DFT results

We ran DFT-PBEsol on Al4HfIr5 (P4/mmm) (+2.25% [001] uniaxial strain, lateral dimensions fixed) and found that its DOS within ~0.2 eV of E_F is 0.218 states/eV per atom, its E(ε) − E(0) is 7.876 meV atom⁻¹ and its uniaxial tensile stress (negative in compression) is 7.962 GPa.
When Co3Mn (P6_3/mmc) is calculated with GAM, the DOS within ~0.2 eV of E_F is 1.284 states/eV per atom, the spin polarization around the Fermi energy is -77.28 %, the maximum local spin moment is 3.554 μ_B and the relative energy E_rel (reference: R-3m structure) is -1.99 meV atom⁻¹. Measurements on Co0.75Mn0.25 (alloy, Fm-3m) find an ordered moment of 0.6 μB (for Co, average moment).
We ran optPBE-vdW on SeTl2 (P-3m1) (constrained to the In2Se lattice) and found that its DOS within ~0.2 eV of E_F is 0.092 states/eV per atom.
We ran hybrid DFT (HSE06) on Co4Ni3Pd2Pt (P4mm) (pressurized to 10 GPa) (remark: doubtful: the run may have ended in a false, metastable or unconverged electronic or spin state) and found that its DOS within ~0.2 eV of E_F is 0.491 states/eV per atom, its spin polarization around the Fermi energy is -54.05 % and its maximum local spin moment is 2.199 μ_B.
We ran DFT (r2SCAN) on Al3CoW4 (Cm) and found that its DOS within ~0.2 eV of E_F is 0.471 states/eV per atom, its spin polarization around the Fermi energy is -7.68 % and its maximum local spin moment is 1.749 μ_B.
We ran hybrid DFT (HSE06) on Mn5Pd (P-3m1) (remark: doubtful) and found that its DOS within ~0.2 eV of E_F is 0.791 states/eV per atom.
We ran DFT (LDA) on GaGeMg4Pt2 (P-6m2) and found that its DOS within ~0.2 eV of E_F is 0.163 states/eV per atom.
When FeSi (Pm-3m) is calculated with DFT (LDA), the DOS within ~0.2 eV of E_F is 0.370 states/eV per atom.
We ran HSE03 on Ge2RuV5 (P-4m2) (uniaxial strain ε = -2.4% along [100]) and found that its DOS within ~0.2 eV of E_F is 0.412 states/eV per atom, its E(ε) − E(0) is 8.590 meV atom⁻¹ and its uniaxial tensile stress (negative in compression) is -9.081 GPa.
When BiInZn (Cm) is calculated with DFT-PBEsol, the DOS within ~0.2 eV of E_F is 0.466 states/eV per atom.
When Ge3NiRh2 (P-3m1) is calculated with WC, the DOS within ~0.2 eV of E_F is 0.530 states/eV per atom.
When Ag2AuAl (P4/mmm) is calculated with SOGGA, the DOS within ~0.2 eV of E_F is 0.286 states/eV per atom, the avg. Fermi velocity v_F is 9.318 10⁵ m/s, the isotropic shear modulus μ (Hill approximation) is 34.48 GPa, the VRH Young's modulus is 95.29 GPa, the elastic tensor component C11 is 191.3 GPa and the elastic tensor component C12 is 91.73 GPa.
When Au3Pt2 (I4/mmm) is calculated with DFT (r2SCAN), the DOS within ~0.2 eV of E_F is 0.472 states/eV per atom, the isotropic shear modulus μ (Hill approximation) is 34.04 GPa, the VRH Young's modulus is 96.52 GPa, the elastic tensor component C11 is 258.9 GPa, the elastic tensor component C12 is 153.8 GPa and the elastic tensor component C13 is 177.4 GPa.
We ran hybrid DFT (HSE06) on AlGaLi4Pd2 (P-6m2) and found that its DOS within ~0.2 eV of E_F is 0.303 states/eV per atom.
When FeTaTe3 (P2_1/m) (without spin polarization) is calculated with r2SCAN+D3(BJ), the DOS within ~0.2 eV of E_F is 0.583 states/eV per atom.
We ran DFT-PBEsol on Ga4PbSr2Zn3 (P-4m2) (uniaxial strain ε = -0.8% along [110]) and found that its DOS within ~0.2 eV of E_F is 0.334 states/eV per atom, its E(ε) − E(0) is 0.422 meV atom⁻¹ and its uniaxial tensile stress (negative in compression) is -0.675 GPa.
We ran DFT (r2SCAN) on IrCoCu2Al6 (P3m1) (+6.75% shear strain between [0001] and [1-100]) and found that its DOS within ~0.2 eV of E_F is 0.235 states/eV per atom, its E(ε) − E(0) is 18.25 meV atom⁻¹ and its shear stress τ is 5.746 GPa.
When CoIrZr (Imma) (-0.5% isotropic strain within the (010) plane) is calculated with DFT-PBEsol, the DOS within ~0.2 eV of E_F is 1.113 states/eV per atom, the E(ε) − E(0) is 1.102 meV atom⁻¹ and the half-trace of the in-plane stress tensor (compression negative) is -2.323 GPa.
We ran DFT (LDA) on Al2NiSe4 (C2/m) (remark: not the ground state; doubtful) and found that its DOS within ~0.2 eV of E_F is 0.476 states/eV per atom.
We ran HSE12s on Li8Ag (I4/mmm) and found that its DOS within ~0.2 eV of E_F is 0.402 states/eV per atom.
When NbNi3 (Pmmn) is calculated with DFT (LDA), the DOS within ~0.2 eV of E_F is 0.649 states/eV per atom.
When MnPd3Zn4 (P4/mmm) (+2% (001) biaxial strain, out-of-plane dimension fixed) is calculated with DFT-PBEsol, the DOS within ~0.2 eV of E_F is 0.424 states/eV per atom, the spin polarization around the Fermi energy is -19.93 %, the maximum local spin moment is 3.151 μ_B, the E(ε) − E(0) is 8.887 meV atom⁻¹ and the half-trace of the in-plane stress tensor (compression negative) is 5.100 GPa.
When Nb5Co2 (I4/mmm) is calculated with hybrid DFT (HSE06), the DOS within ~0.2 eV of E_F is 0.914 states/eV per atom.
When BiO6OsSr2 (R-3) is calculated with PBEsol+SOC, the DOS within ~0.2 eV of E_F is 0.229 states/eV per atom, the maximum local spin moment is 1.640 μ_B and the largest orbital moment magnitude on any atom is 0.136 μ_B.
When Bi2Te3-type In2Te3 (R-3m) is calculated with rVV10, the DOS within ~0.2 eV of E_F is 0.309 states/eV per atom and the relative energy E_rel (reference: F-43m structure) is -1.70 meV atom⁻¹.
When CoCrF6 (R-3) is calculated with DFT-PBEsol, the DOS within ~0.2 eV of E_F is 0.730 states/eV per atom, the spin polarization around the Fermi energy is -100 % and the maximum local spin moment is 2.864 μ_B.
We ran DFT-PBEsol on AuFe4Ti5 (P4/mmm) and found that its DOS within ~0.2 eV of E_F is 0.466 states/eV per atom, its isotropic shear modulus μ (Hill approximation) is 78.36 GPa, its VRH Young's modulus is 207.2 GPa, its elastic tensor component C11 is 344.0 GPa, its elastic tensor component C12 is 105.5 GPa and its elastic tensor component C13 is 139.0 GPa.
We ran DFT (r2SCAN) on UCo2Ge2 (I4/mmm) (+1.6% biaxial strain in the (001) plane) and found that its DOS within ~0.2 eV of E_F is 1.136 states/eV per atom, its spin polarization around the Fermi energy is 46.43 % and its maximum local spin moment is 2.248 μ_B.
We ran MGGAC on HgPbSn2Te4 (Cmmm) and found that its DOS within ~0.2 eV of E_F is 0.120 states/eV per atom.
When Hf4RhZr (P4/mmm) (uniaxial strain ε = +1% along [001]) is calculated with MS2, the DOS within ~0.2 eV of E_F is 1.002 states/eV per atom.
We ran DFT-PBEsol on Pt5SiZn (P4/mmm) (remark: doubtful) and found that its DOS within ~0.2 eV of E_F is 0.636 states/eV per atom.
We ran DFT-PBEsol on Al4CuNi5 (P4/mmm) (constrained to the Ni5CuGa4 lattice) and found that its DOS within ~0.2 eV of E_F is 0.461 states/eV per atom.